Simulation summary

## tetragonal ordered Zn0.5Cd0.5Se (P-4m2)
vdW-DF-C09 results
computed energy band gap: 0.85 eV
observed: Zn0.5Cd0.5Se (alloy, F-43m): band gap = 2.1 eV (experimental value quoted from Adachi's 2009 compilation)